Computed values

Cu3AuO2 (R-3m, No. 166), temperature: 900, bands: hse06, carriers: electrons, doping: 19
functional: strained cells' stresses (r2SCAN+U)
longitudinal modulus, as AMSET was given it: 123 GPa

NaGeS2 (R-3m, No. 166)
functional: r2SCAN+rVV10
spin polarisation of the current, negative for the minority spin: 0.00 %
root-mean-square Fermi velocity: 4.24 10⁵ m/s
lowest plasma frequency of any direction: 1.76 eV
resistivity times mean free path: 19.2 10⁻¹⁶ Ω m²
resistivity times mean free path, along the best axis: 14.6 10⁻¹⁶ Ω m²
resistivity times mean free path, along the worst axis: 53.3 10⁻¹⁶ Ω m²

cubic ZrV2O7 (Pa-3, No. 205)
functional: r2SCAN, harmonic
lowest optical phonon at Γ (negative if imaginary) by r2SCAN: 50 cm⁻¹
highest phonon at Γ without the LO shift by r2SCAN: 1046 cm⁻¹
lowest phonon among the waves that double the cell (negative if imaginary) by r2SCAN: 10 cm⁻¹
most imaginary phonon (negative, or 0 if there is none) by r2SCAN: 0 cm⁻¹
top of the phonon spectrum by r2SCAN: 1047 cm⁻¹
mean phonon frequency by r2SCAN: 388 cm⁻¹
experiment: highest zone-centre phonon 1023 cm⁻¹ (powder, 295 K, Raman)

CaTiCl6 (R-3, No. 148)
functional: r2SCAN+U+rVV10
calculated least direct gap: 2.49 eV

GaZr2TaO8 (P-1)
functional: hybrid DFT (HSE06)
calculated least direct gap: 5.38 eV

Cu2Sc2Ge4O13 (P21/m, No. 11)
functional: Boltzmann equation in r2SCAN+U
share of the lattice thermal conductivity that is tunnelling between modes at 300 K by the Boltzmann equation in r2SCAN+U: 18.94 %
mean width of the phonons, as a share of their frequency, at 300 K by the Boltzmann equation in r2SCAN+U: 2.29 %

CsCuO2 (Cmcm, No. 63), temperature: 300
functional: Boltzmann equation in r2SCAN+U
mean lattice thermal conductivity at 300 K by the Boltzmann equation in r2SCAN+U: 4.67 W/(m K)
lattice thermal conductivity in its worst direction at 300 K by the Boltzmann equation in r2SCAN+U: 1.13 W/(m K)
ratio of the best direction's lattice thermal conductivity to the worst's at 300 K by the Boltzmann equation in r2SCAN+U: 10.29
mean width of the phonons, as a share of their frequency, at 300 K by the Boltzmann equation in r2SCAN+U: 4.08 %
share of the lattice thermal conductivity that is tunnelling between modes at 300 K by the Boltzmann equation in r2SCAN+U: 6.04 %

NaGeTaO5 (C2/c), (110) surface
functional: r2SCAN+rVV10
surface energy: 1.20 J/m²

NbMoO4 (P2/c, No. 13)
functional: r2SCAN+U
shear modulus: 67 GPa
Young's modulus: 182 GPa

RuC2O2F2 (Cmce, No. 64)
functional: BSE on r2SCAN
linear dichroism of the O K edge: 10.23 Mb
depth of the O K edge's first peak under the conduction band by the Bethe-Salpeter equation: 3.8 eV

GaAlO3 (R-3, No. 148)
functional: HISS
calculated band gap by HISS: 7.26 eV
calculated excess of the least direct gap over the band gap by HISS: 0.14 eV
experiment: GaAlO3 (alloy, R-3c): band gap 6.45 eV (film, XPS energy-loss onset)

LiZn2Sb (Fm-3m, No. 225)
functional: DFT (r2SCAN)
net magnetic moment: 0.00 μB per atom

Ge4Re3Te3 (4 1 1) surface (Im-3m, No. 229)
functional: r2SCAN+rVV10
surface energy: 1.35 J/m²

Sr7Ge5N4 (P21/m)
functional: r2SCAN+rVV10
net magnetic moment: 0.00 μB per atom

NaAlSi3As2 (R3m, No. 160)
functional: hybrid DFT (HSE06)
calculated band gap: 0.70 eV

Ni2Rh2Ir (C2/m)
functional: r2SCAN+rVV10
shear modulus: 133 GPa
Young's modulus: 342 GPa

Be9Sb2SiTe8 (P-4m2, No. 115)
functional: hybrid DFT (HSE06)
calculated band gap: 1.76 eV

anorpiment (As2S3) (P-1, No. 2)
functional: DFT (r2SCAN)
electronic permittivity by r2SCAN: 6.10
experiment: As2S3 (P21/c): electronic permittivity 7.5

Sr2Y4Bi3O4Te (P4/mmm, No. 123)
functional: DFT (r2SCAN)
bulk modulus: 61 GPa

Bi2W2O9 (Pbcn)
functional: hybrid DFT (HSE06)
calculated band gap: 3.59 eV
experiment: Bi2W2O9 (aurivillius-like): band gap 3.0 eV

Ni4VO4(PO4)F2 (P21)
functional: r2SCAN+U
bulk modulus: 86 GPa

Be2PCl (Cc, No. 9)
functional: DFT (r2SCAN)
formation energy: -0.69 eV per atom

CdZnSeS (R3m)
functional: hybrid DFT (HSE06)
volume: 24.3 Å³ per atom

V2B2C (R-3m)
functional: DFT (r2SCAN)
net magnetic moment: 0.00 μB per atom